DFT results

We ran DFT (LDA) on wurtzite AlN co-doped with Zn (8.33% of cation sites) and Ti (8.33% of cation sites) (stress-free, one quasi-random Al40Zn4Ti4N48 cell, single domain) (remark: not checked against measurements) and found that its piezoelectric modulus e33 is 1.92 C/m2, its piezoelectric modulus e31 is -0.66 C/m2, its piezoelectric modulus e15 is -0.31 C/m2 and its effective e31 of a clamped film is -1.40 C/m2. We ran DFT-HSE06 on the complex formed by a substitutional Sn impurity and a substitutional Zn impurity in c-elemental silicon (charge -1, spin 1/2, about C3v symmetry, nucleus: Si with 1 Zn at 2.33 Å and 3 Si at 2.33 to 2.35 Å, 3.83 Å from the atom with the most spin, mean of 3 alike) (remark: the isotropic part lacks core polarization) and found that its smallest-magnitude principal value of the ²⁹Si hyperfine tensor is -4.52 MHz, its middle principal silicon-29 HFC value by magnitude is -4.93 MHz and its largest-magnitude principal component of A(²⁹Si) is -14.7 MHz. When gaseous Ni(dmamp)⁺ (triplet, cation of: (1-dimethylamino-2-methyl-2-propoxo)nickel) is calculated with r2SCAN-D4//ωB97X-D3(BJ) (remark: the singlet is spin-contaminated, so the true gap may differ much), the relative electronic energy of the singlet (triplet = 0) is 0.30 eV. When W in place of one Si atom in the top plane of the Mo/Si-terminated tetragonal MoSi2(110) surface is calculated with rev-vdW-DF2, the height h of W above the top atoms of the bare surface is 0.13 Å, the displacement Δr of W from its nominal lattice site is 0.13 Å, the nearest-neighbor W–Si distance is 2.57 Å, the nearest-neighbor W–Mo distance is 2.64 Å, the Bader charge on W is 0.24 e and the largest atomic displacement in the host lattice is 0.15 Å. When an O atom (bonded to 2 In and 1 Ga; 2.87 Å from the defect) at an O vacancy holding one H (charge -1; as H on metal; the missing O was bonded to 1 In and 3 Ga; nearest metals Ga at 2.0 Å, Ga at 2.2 Å, Ga at 2.5 Å, In at 2.5 Å and In at 2.9 Å) in am-InGaZnO4 is calculated with DFT-r2SCAN (remark: not checked against measurements; a learned potential made the glass; metals trap two of the electrons, and in HSE06 such forms are almost never as stable as charge +1; without the cell's charged background, about 0.2 eV higher per unit of positive charge; with the core hole its sign may differ), the initial-state O 1s core-level binding energy shift relative to the O average in the defect-free film is -0.28 eV and the initial-state oxygen 1s core-electron binding energy minus that of the same atom without the defect is -0.12 eV. We ran r2SCAN+rVV10 on pseudomorphic Ti on bare TiN(111), ending in Ti (remark: this method missed its lab check on wetting; the slab's magnetism may be an artefact) and found that its formation energy per atom of monolayer 1 relative to the unstrained bulk metal (negative = wetting) is -0.18 eV, its film growth energy per atom for monolayer 2, referenced to the relaxed bulk metal is 0.03 eV, its film growth energy per atom for monolayer 3, referenced to the relaxed bulk metal is 0.04 eV, its γ(1 ML/substrate) − γ(bare substrate), with μ_metal = E_bulk is -0.36 J/m² and its energy released per atom on forming the first monolayer from free gas-phase atoms (positive if exothermic) is 5.05 eV. We ran optB88-vdW//rev-vdW-DF2 on Mo((CH3)3CN)(N(CH3)2)2 adsorbed on Mo(111) (remark: the same calculation in rev-vdW-DF2 missed its lab check) and found that its formation energy relative to Mo(s), CH4(g), NH3(g) and H2(g) is 2.34 eV. We ran r2SCAN on r2SCAN+rVV10 geometries on a C atom (bonded to 3 H and C, and to Ti of the surface) of intact adsorbed C2H6 on clean C54-TiSi2(001) slab (coverage 0.64 per nm²) (remark: the thin slab distorts; the surface is metastable, as it has a lower form) and found that its ground-state Bader charge of C is 0.04 e, its Bader charge of C with the core hole (hole charge included) is -1.14 e and its Bader electrons gained by the adsorbate upon core-hole creation (overestimates the charge transfer) is 0.30. We ran PBEsol ΔSCF on r2SCAN+rVV10 geometries on a C atom (in C2H6N; bonded to 3 H and N; C-N 1.46 Å) of the adsorbed product of the step SiMe3(NMe2) → SiMe3* + NMe2* on Ru(0001), with a quarter layer of O in hcp hollows (2×2) (coverage 0.99 per nm²) (remark: not checked against measurements; the product may have lower forms) and found that its C 1s BE shift from C attached to 3 H and one N in TMSDMA vapor, after addition of the adsorbate-free substrate's work function is -0.56 eV. When the surface reaction cyclo[CCHCH(O)CHCHCH](ads) → cyclo[CCCH(O)CHCHCH](ads) + H(ads) on Rh(211) is calculated with rev-vdW-DF2 (remark: this method missed its lab check), the activation barrier relative to the adsorbed reactant is 0.27 eV. We ran scalar-relativistic r2SCAN on the Sc–Cs pair (neutral atoms, isolated) (lowest electronic state found, relative to the separate atoms) (remark: not checked against measurements) and found that its V(r = 1.2 Å) is 88.28 eV, its V(r = 1.3 Å) is 62.41 eV, its V(r = 1.4 Å) is 44.31 eV, its V(r = 1.5 Å) is 31.44 eV, its V(r = 1.6 Å) is 22.30 eV and its V(r = 1.8 Å) is 11.07 eV. We ran scalar-relativistic PBE0 on an isolated pair of neutral Kr and Xe atoms (lowest electronic state found, head-on collision, by centre-of-mass energy) (remark: the same calculation in r2SCAN missed its lab check on noble gases' repulsion below 80 eV) and found that its r_min(E = 1 eV) is 2.831 Å, its r_min(E = 3 eV) is 2.477 Å, its r_min(E = 10 eV) is 2.063 Å, its r_min(E = 30 eV) is 1.667 Å, its r_min(E = 100 eV) is 1.273 Å and its r_min(E = 300 eV) is 0.961 Å. We ran PBE0-D3(BJ)//ωB97X-D3(BJ) on the gas-phase dissociative ionization e⁻ + GaMe(SH) → GaMe⁺ + SH + 2 e⁻ (remark: not checked against measurements) and found that its minimum energy thermochemically required for the reaction at 0 K is 9.86 eV. We ran B2GP-PLYP-D3(BJ)//ωB97X-D3(BJ) on the gas-phase dissociation MgCp(NCO) → Mg(NCO) + Cp (remark: not checked against measurements) and found that its BDE(0 K) is 3.61 eV. We ran optB88-vdW//r2SCAN+rVV10 on methylsilane adsorbed on amorphous SiO2 with 4.1 OH per nm² (1.45 nm² cell) (remark: not checked against measurements; one patch of a glass that a learned potential made; the slab has a lower form) and found that its molecular E_ads, negative for exothermic adsorption is -0.65 eV. When F-doped amorphous In-Zn-O (one F_O, In:Zn = 1:5) (at an O site originally bonded to Zn at 1.95 Å, Zn at 1.96 Å, Zn at 1.96 Å, Zn at 2.01 Å, Fermi level at the conduction band minimum, against ½F2 and ½O2) is calculated with HSE06 (relaxed in HSE06) (remark: a learned potential made the glass; not checked against measurements; one site in one model; includes a lasting rearrangement of the glass), the formation energy in charge state -1 is 1.84 eV. When the loss of one H atom from adsorbed BH2 to the Ir(111) surface, leaving BH* and H* is calculated with rev-vdW-DF2 (remark: this method missed its lab check), the activation barrier relative to the adsorbed reactant is 0.01 eV. We ran rev-vdW-DF2 on the band of the rock of CH3 bonded to C (mixed with the rock of CH2 bonded to C and N; the 3rd highest in wavenumber of 3 such; 2 modes per cell) at the reacting site after the step N-H* + Hf(NEtMe)4 → N-Hf(NEtMe)3* + HNEtMe on NH2/H-terminated AlN(10-10) (one NH2 on each surface Al, one H on each surface N) (0.9 nm² cell) (remark: not checked against measurements; the product may have lower forms) and found that its integrated IR absorption intensity per cell, polarised along the surface normal is 8.0 km/mol. In the lab, NiAl (CsCl structure (B2), Pm-3m) shows a work function of 4.81 eV ((110) face, photoemission low-energy cutoff). When the (301) surface plane of nickel monoaluminide (Pm-3m) (unreconstructed, vicinal to Al-ended (100), lowest-energy edge termination in PBEsol at midway chemical potentials, whose least coordinated atom is Al with 8 neighbours, with 0.5 fewer Al atoms per period than the crystal and its terraces would have) is calculated with RPBE on rescaled PBEsol geometries (remark: not checked against measurements), the work function is 4.13 eV. We ran DFT-PBEsol on pseudomorphic Ti on Ta(110) (remark: the same calculation in r2SCAN+rVV10 missed its lab check on wetting) and found that its formation energy per atom of monolayer 1 relative to the unstrained bulk metal (negative = wetting) is -0.22 eV, its film growth energy per atom for monolayer 2, referenced to the relaxed bulk metal is 0.02 eV, its film growth energy per atom for monolayer 3, referenced to the relaxed bulk metal is 0.06 eV, its γ(1 ML/substrate) − γ(bare substrate), with μ_metal = E_bulk is -0.47 J/m² and its energy released per atom on forming the first monolayer from free gas-phase atoms (positive if exothermic) is 6.05 eV. We ran r2SCAN+rVV10 on a free-standing (110) film of 6 cation layers cut from tetragonal (P42/nmc) Hf0.5Zr0.5O2 (indexed on a 3.6 × 3.6 × 5.2 Å cell, Hf and Zr in alternate planes, 1×2 cell, bare, held to its symmetry) (remark: not checked against measurements; keeps its phase only while its symmetry is held) and found that its avg. cation Bader charge, cation layer no. 1 from surface, avg. of both faces is 2.59 e, its avg. cation Bader charge, cation layer no. 2 from surface, avg. of both faces is 2.67 e and its avg. cation Bader charge, cation layer no. 3 from surface, avg. of both faces is 2.68 e. We ran RPBE on r2SCAN+rVV10 geometries on one Au atom on free-standing pristine monolayer 1T-SnS2 (remark: not checked against measurements) and found that its trans-sheet penetration energy barrier measured from the as-landed position is 2.23 eV. We ran TASK on interstitial H near the interface of HfO2 on Si(001) (7.9 Å into the Si from interface 2, the lower (001) face of Si against HfO2, bonded to 2 Si at charge +1, bonded to 1 Si at charge -1) (remark: one site in one model; its depth differs with its charge; the same calculation in HSE06 missed its lab check) and found that its effective correlation energy U for defect charge q = 0 is -0.04 eV. When MoO2Cl2 adsorbed on amorphous WO3 with an OH density of 4.1 nm⁻², as a model of native W oxide (1.46 nm² cell, gas at 10 Pa) is calculated with transition-state theory on optB88-vdW//r2SCAN+rVV10 (remark: not checked against measurements; one patch of a glass that a learned potential made), the lg θ_eq for molecular adsorption at 250 °C, with no reactions considered is -6.5.